α-Na2B4O7 (P-1): calculated and measured properties

Formation energy
- calculated, r2SCAN+D4: -2.539 eV/atom
- calculated, r2SCAN: -2.524 eV/atom
- calculated, PBE0: -2.458 eV/atom
- calculated, HSE06: -2.457 eV/atom
- calculated, LDA: -2.628 eV/atom
- calculated, r2SCANh: -2.546 eV/atom
- calculated, B3LYP: -2.588 eV/atom
- calculated, PBEsol: -2.411 eV/atom
- calculated, PBE: -2.358 eV/atom
- calculated, HSE06+D3: -2.477 eV/atom
- calculated, vdW-DF3-opt2: -2.481 eV/atom
- calculated, MS2: -2.402 eV/atom
- calculated, RPBE: -2.246 eV/atom
- calculated, PBE+D3: -2.38 eV/atom
- expt.: -3291 kJ/mol, or -2.624 eV/atom (formation enthalpy, triclinic, 298 K)
- expt.: -3284.9 kJ/mol, or -2.6189 eV/atom (formation enthalpy, triclinic, 298 K)

Density
- calculated, r2SCAN+rVV10: 2.35 g/cm³
- expt.: 2.27 g/cm³ (298 K, crystalline)

Volume
- calculated, PBE: 11.86 Å³/atom
- calculated, PET-OMat (a learned potential that was trained on PBE), at its own relaxed structure and not DFT's: 11.81 Å³/atom
- calculated, revPBE+D3: 11.38 Å³/atom
- calculated, LDA: 10.75 Å³/atom
- calculated, revTPSS: 11.68 Å³/atom
- calculated, HSE06: 11.49 Å³/atom
- calculated, BEEF-vdW: 11.73 Å³/atom
- calculated, PBE0: 11.48 Å³/atom
- calculated, PBEsol: 11.44 Å³/atom
- calculated, MACE-MPA-0 (a learned potential that was trained on PBE), at its own relaxed structure and not DFT's: 11.92 Å³/atom
- calculated, HSE06+D3: 10.97 Å³/atom
- calculated, r2SCAN: 11.23 Å³/atom
- calculated, r2SCAN+D4: 11.05 Å³/atom
- calculated, r2SCAN0: 11.07 Å³/atom
- expt.: 10.13 Å³/atom (diffraction)
- expt.: 11.34 Å³/atom (298 K, diffraction)